Comparing methods with experiment: volume

LiNbO3 (R-3): measured: 11.26 Å³/atom (diffraction) | calculated: HSE06 11.93 Å³/atom
tetragonal MnFeAs (P4/nmm): measured: 14.00 Å³/atom (diffraction) | calculated: r2SCAN+rVV10 14.44 Å³/atom; r2SCAN 14.63 Å³/atom
β-W: measured: 16.42 Å³/atom (diffraction) | calculated: PBEsol 15.93 Å³/atom; LDA 15.62 Å³/atom; r2SCAN 16.14 Å³/atom; HSE06 16.05 Å³/atom; PBE 16.38 Å³/atom
C6H9N3O5S (Cc): measured: 10.01 Å³/atom (293 K, diffraction) | calculated: r2SCAN+rVV10 9.6 Å³/atom
Gd2Tl (P63/mmc): measured: 28.34 Å³/atom (diffraction) | calculated: PET-OMat-S (machine-learned potential) 29.32 Å³/atom; PBEsol 27.7 Å³/atom; r2SCAN 29.05 Å³/atom
C8H9N3S (P21): measured: 9.56 Å³/atom (113 K, diffraction) | calculated: r2SCAN+rVV10 9.19 Å³/atom
K2FeC4O4 (Fddd): measured: 16.80 Å³/atom (diffraction) | calculated: r2SCAN 16.65 Å³/atom
C4H4N4O2Zn (P21/c): measured: 10.32 Å³/atom (293 K, diffraction) | calculated: r2SCAN+rVV10 9.8 Å³/atom
C5H11O6P (P-1): measured: 9.09 Å³/atom (100 K, diffraction) | calculated: r2SCAN+rVV10 8.66 Å³/atom
K5SnBi3 (P21/c): measured: 40.47 Å³/atom (diffraction) | calculated: r2SCAN+rVV10 39.71 Å³/atom
Ge(N2H6)F6·H2O (Pnma): measured: 8.47 Å³/atom (diffraction) | calculated: r2SCAN+rVV10 8.02 Å³/atom
C14 Laves phase Na2Ba: measured: 47.33 Å³/atom (diffraction) | calculated: r2SCAN 47.11 Å³/atom